Calculated properties

- TaCoNiAl [P4mm]: DFT-PBEsol stiffness matrix element C13 162.0 GPa, stiffness matrix element C33 306.5 GPa, stiffness matrix element C44 135.1 GPa, ħω_p (directional average) 4.829 eV, basal-plane Drude plasma energy ħω_p 5.325 eV, direction-averaged resistivity scaling figure of merit (ρ$_{0λ}$) 9.135 10⁻¹⁶ Ω m²
- PtAg [P4/mmm]: DFT-PBE stiffness matrix element C13 128.1 GPa, stiffness matrix element C33 192.2 GPa, stiffness matrix element C44 50.50 GPa, Poisson's ratio (Hill) 0.379, polycrystalline longitudinal sound velocity 3.764 km s⁻¹, S-wave velocity of the polycrystalline material 1.661 km s⁻¹
- MgCu2 [P6/mmm], on the lattice of LaCu2: DFT-r2SCAN stiffness matrix element C13 4.00 GPa, stiffness matrix element C33 4.17 GPa, stiffness matrix element C44 7.21 GPa, ħω_p (directional average) 7.408 eV, basal-plane Drude plasma energy ħω_p 7.946 eV, c-axis Drude plasma frequency 6.194 eV
- tetragonal WCu [P4/nmm, #129]: DFT-PBEsol stiffness matrix element C13 152.1 GPa, stiffness matrix element C33 373.2 GPa, stiffness matrix element C44 48.94 GPa, Poisson's ratio (Hill) 0.360, polycrystalline longitudinal sound velocity 4.649 km s⁻¹, S-wave velocity of the polycrystalline material 2.173 km s⁻¹
- trigonal InAuPdGe [P3m1, #156]: DFT-PBEsol stiffness matrix element C13 111.5 GPa, stiffness matrix element C33 122.1 GPa, stiffness matrix element C44 50.40 GPa, ħω_p (directional average) 6.699 eV, basal-plane Drude plasma energy ħω_p 7.220 eV, c-axis Drude plasma frequency 5.511 eV
- hexagonal HfMoN$_{2}$ [P$\bar{6}$m2, #187]: DFT-PBEsol stiffness matrix element C13 224.1 GPa, stiffness matrix element C33 496.8 GPa, stiffness matrix element C44 118.1 GPa, ħω_p (directional average) 4.046 eV, basal-plane Drude plasma energy ħω_p 4.237 eV, c-axis Drude plasma frequency 3.633 eV
- hexagonal TiNbN$_{2}$ [P$\bar{6}$m2, #187]: DFT-r2SCAN stiffness matrix element C13 109.6 GPa, stiffness matrix element C33 789.7 GPa, stiffness matrix element C44 135.0 GPa, ħω_p (directional average) 3.325 eV, basal-plane Drude plasma energy ħω_p 3.679 eV, c-axis Drude plasma frequency 2.470 eV; vs expt.: Ti0.5Nb0.5N (alloy, Fm-3m): plasma energy 8.57 eV (film, ellipsometry)
- TaNbC2 [P-6m2]: DFT-r2SCAN stiffness matrix element C13 138.1 GPa, stiffness matrix element C33 746.8 GPa, stiffness matrix element C44 53.06 GPa, Poisson's ratio (Hill) 0.322, polycrystalline longitudinal sound velocity 6.472 km s⁻¹, S-wave velocity of the polycrystalline material 3.315 km s⁻¹
- trigonal NiCuAl [P3m1, #156]: DFT-PBEsol stiffness matrix element C13 97.02 GPa, stiffness matrix element C33 306.3 GPa, stiffness matrix element C44 58.95 GPa, ħω_p (directional average) 5.921 eV, basal-plane Drude plasma energy ħω_p 5.391 eV, c-axis Drude plasma frequency 6.859 eV
- AgPdSn2 [P-3m1]: DFT-PBEsol stiffness matrix element C13 70.33 GPa, stiffness matrix element C33 149.1 GPa, stiffness matrix element C44 47.98 GPa, ħω_p (directional average) 6.891 eV, basal-plane Drude plasma energy ħω_p 7.381 eV, c-axis Drude plasma frequency 5.787 eV
- AlB2-type MoB$_{2}$: DFT-PBEsol stiffness matrix element C13 236.4 GPa, stiffness matrix element C33 427.4 GPa, stiffness matrix element C44 164.7 GPa, ħω_p (directional average) 8.326 eV, basal-plane Drude plasma energy ħω_p 7.976 eV, c-axis Drude plasma frequency 8.985 eV
- rhombohedral WMoGe [R3m, #160]: DFT-r2SCAN stiffness matrix element C13 150.1 GPa, stiffness matrix element C33 386.0 GPa, stiffness matrix element C44 40.70 GPa, ħω_p (directional average) 3.905 eV, basal-plane Drude plasma energy ħω_p 4.146 eV, c-axis Drude plasma frequency 3.371 eV
- tetragonal RhIrAl$_{2}$ [P4/mmm, #123]: DFT-PBE stiffness matrix element C13 168.5 GPa, stiffness matrix element C33 299.8 GPa, stiffness matrix element C44 117.9 GPa, Poisson's ratio (Hill) 0.304, polycrystalline longitudinal sound velocity 5.654 km s⁻¹, S-wave velocity of the polycrystalline material 2.998 km s⁻¹
- tetragonal Ca$_{2}$ZnN$_{2}$ [I4/mmm, #139]: DFT-PBEsol stiffness matrix element C13 44.35 GPa, stiffness matrix element C33 239.5 GPa, stiffness matrix element C44 28.66 GPa, Poisson's ratio (Hill) 0.270, polycrystalline longitudinal sound velocity 6.428 km s⁻¹, S-wave velocity of the polycrystalline material 3.611 km s⁻¹
- hexagonal ordered MoSb$_{0.5}$P$_{0.5}$ [P$\bar{6}$m2, #187]: DFT-r2SCAN stiffness matrix element C13 148.2 GPa, stiffness matrix element C33 376.1 GPa, stiffness matrix element C44 147.9 GPa, ħω_p (directional average) 4.947 eV, basal-plane Drude plasma energy ħω_p 4.540 eV, c-axis Drude plasma frequency 5.674 eV
- chalcopyrite LiGaTe$_{2}$ [I$\bar{4}$2d, #122], at p = 0.5 GPa: DFT-PBEsol stiffness matrix element C13 28.13 GPa, stiffness matrix element C33 43.62 GPa, stiffness matrix element C44 18.33 GPa, Poisson's ratio (Hill) 0.328, polycrystalline longitudinal sound velocity 3.173 km s⁻¹, S-wave velocity of the polycrystalline material 1.605 km s⁻¹
- tetragonal InAl$_{2}$As$_{2}$Sb [I$\bar{4}$m2, #119]: DFT-PBEsol stiffness matrix element C13 45.62 GPa, stiffness matrix element C33 87.25 GPa, stiffness matrix element C44 40.24 GPa, Poisson's ratio (Hill) 0.278, H$_{V}$ (empirical estimate) 4.701 GPa, polycrystalline longitudinal sound velocity 4.708 km s⁻¹
- wurtzite ZnTe, at p = 3 GPa: DFT-PBEsol stiffness matrix element C13 39.80 GPa, stiffness matrix element C33 115.7 GPa, stiffness matrix element C44 19.14 GPa, Poisson's ratio (Hill) 0.335, polycrystalline longitudinal sound velocity 3.962 km s⁻¹, S-wave velocity of the polycrystalline material 1.975 km s⁻¹; vs expt.: ZnTe (F-43m) at ambient pressure: Poisson's ratio 0.3 (isotropic average of measured elastic constants), longitudinal speed of sound 3.8 km/s (298 K)
- In4P3As [I-42m]: DFT (LDA) stiffness matrix element C13 54.72 GPa, stiffness matrix element C33 97.44 GPa, stiffness matrix element C44 44.10 GPa, Poisson's ratio (Hill) 0.294, H$_{V}$ (empirical estimate) 4.979 GPa, polycrystalline longitudinal sound velocity 4.681 km s⁻¹
- tetragonal GaB$_{2}$N$_{2}$P [I$\bar{4}$m2, #119], +1.2% (001) biaxial strain: DFT-PBEsol stiffness matrix element C13 128.6 GPa, stiffness matrix element C33 388.9 GPa, stiffness matrix element C44 188.1 GPa, strain-induced change in total energy 3.269 meV atom⁻¹, half-trace of the in-plane stress tensor (compression negative) 4.575 GPa, Poisson's ratio (Hill) 0.187
- Pt2CuAg [P4/mmm]: DFT-PBEsol stiffness matrix element C13 176.7 GPa, stiffness matrix element C33 232.6 GPa, stiffness matrix element C44 69.34 GPa, Poisson's ratio (Hill) 0.381, polycrystalline longitudinal sound velocity 4.155 km s⁻¹, S-wave velocity of the polycrystalline material 1.823 km s⁻¹
- niggliite (PtSn): DFT-PBEsol stiffness matrix element C13 95.97 GPa, stiffness matrix element C33 306.6 GPa, stiffness matrix element C44 64.51 GPa, Poisson's ratio (Hill) 0.354, polycrystalline longitudinal sound velocity 4.027 km s⁻¹, S-wave velocity of the polycrystalline material 1.915 km s⁻¹
- hcp Ru, at p = 3 GPa: DFT-PBEsol stiffness matrix element C13 202.5 GPa, stiffness matrix element C33 727.1 GPa, stiffness matrix element C44 211.7 GPa, Poisson's ratio (Hill) 0.248, polycrystalline longitudinal sound velocity 7.192 km s⁻¹, S-wave velocity of the polycrystalline material 4.165 km s⁻¹; vs expt.: Ru (P63/mmc) at ambient pressure: C13 175 GPa (single crystal, 295 K, picosecond acoustics), C33 640.5 GPa, C44 181 GPa; Ru (hcp, P63/mmc) at ambient pressure: Poisson's ratio 0.25, longitudinal speed of sound 6530 m/s (293 K), transverse speed of sound 3740 m/s
- tetragonal TiW$_{2}$ [I4/mmm, #139]: DFT-PBEsol stiffness matrix element C13 167.0 GPa, stiffness matrix element C33 340.2 GPa, stiffness matrix element C44 50.84 GPa, Poisson's ratio (Hill) 0.370, polycrystalline longitudinal sound velocity 4.623 km s⁻¹, S-wave velocity of the polycrystalline material 2.097 km s⁻¹
- tetragonal MoRhAl$_{2}$ [P4/mmm, #123]: DFT-r2SCAN stiffness matrix element C13 137.1 GPa, stiffness matrix element C33 331.7 GPa, stiffness matrix element C44 115.5 GPa, Poisson's ratio (Hill) 0.278, polycrystalline longitudinal sound velocity 6.652 km s⁻¹, S-wave velocity of the polycrystalline material 3.689 km s⁻¹
- rhombohedral ZnSiN$_{2}$ [R$\bar{3}$m, #166]: DFT-PBEsol stiffness matrix element C13 103.4 GPa, stiffness matrix element C33 502.8 GPa, stiffness matrix element C44 65.18 GPa, Poisson's ratio (Hill) 0.285, polycrystalline longitudinal sound velocity 8.448 km s⁻¹, S-wave velocity of the polycrystalline material 4.633 km s⁻¹
- hcp Sc [P63/mmc]: DFT-PBEsol stiffness matrix element C13 29.87 GPa, stiffness matrix element C33 106.0 GPa, stiffness matrix element C44 32.06 GPa, Poisson's ratio (Hill) 0.251, polycrystalline longitudinal sound velocity 5.713 km s⁻¹, S-wave velocity of the polycrystalline material 3.293 km s⁻¹; vs expt.: C13 29.4 GPa (295 K, measured values compiled by Hearmon), C33 106.2 GPa (single crystal, 300 K), C44 27.7 GPa (295 K, measured values compiled by Hearmon), Poisson's ratio 0.279 (α), longitudinal speed of sound 5.57 km/s (polycrystal, transducer transit time), transverse speed of sound 3.07 km/s
- greenockite (CdS), at p = 4.5 GPa: DFT-PBEsol stiffness matrix element C13 68.21 GPa, stiffness matrix element C33 110.4 GPa, stiffness matrix element C44 11.59 GPa, Poisson's ratio (Hill) 0.423, polycrystalline longitudinal sound velocity 4.381 km s⁻¹, S-wave velocity of the polycrystalline material 1.596 km s⁻¹; vs expt.: CdS (B4 (α-ZnS type), P63mc) at ambient pressure: C33 91.83 GPa (300 K); CdS (P63mc) at ambient pressure: C13 47.3 GPa, longitudinal speed of sound 4.25 km/s (single crystal, low temperature, resonant Brillouin scattering); CdS (greenockite, P63mc) at ambient pressure: C44 15 GPa (298 K); CdS (hexagonal, P63mc) at ambient pressure: Poisson's ratio 0.38 (polycrystal, 293 K); CdS (hexagonal, class 6mm, P63mc) at ambient pressure: transverse speed of sound 1800 m/s (piezoelectrically stiffened shear mode v4D)
- β-CuCl: DFT-PBEsol stiffness matrix element C13 53.38 GPa, stiffness matrix element C33 94.52 GPa, stiffness matrix element C44 10.09 GPa, Poisson's ratio (Hill) 0.417, polycrystalline longitudinal sound velocity 4.149 km s⁻¹, S-wave velocity of the polycrystalline material 1.564 km s⁻¹; vs expt.: CuCl (zincblende, F-43m): Poisson's ratio 0.396 (Hill average from single-crystal stiffnesses, ultrasonic pulse), longitudinal speed of sound 3.512 km/s (Hill average from single-crystal stiffnesses, ultrasonic pulse), transverse speed of sound 1.456 km/s (Hill average from single-crystal stiffnesses, ultrasonic pulse)
- trigonal SrAlGeH [P3m1, #156], -1% (0001) biaxial strain: DFT-PBEsol stiffness matrix element C13 24.88 GPa, stiffness matrix element C33 63.78 GPa, stiffness matrix element C44 44.02 GPa, strain-induced change in total energy 1.988 meV atom⁻¹, half-trace of the in-plane stress tensor (compression negative) -1.719 GPa, Poisson's ratio (Hill) 0.193
- hexagonal LaCu$_{2}$ [P6/mmm, #191]: DFT-PBEsol stiffness matrix element C13 55.90 GPa, stiffness matrix element C33 81.85 GPa, stiffness matrix element C44 23.90 GPa, ħω_p (directional average) 5.243 eV, basal-plane Drude plasma energy ħω_p 5.658 eV, c-axis Drude plasma frequency 4.295 eV
- tetragonal HfZrCN [P4/mmm, #123]: DFT-r2SCAN stiffness matrix element C13 109.2 GPa, stiffness matrix element C33 564.9 GPa, stiffness matrix element C44 182.7 GPa, ħω_p (directional average) 6.358 eV, basal-plane Drude plasma energy ħω_p 6.216 eV, c-axis Drude plasma frequency 6.633 eV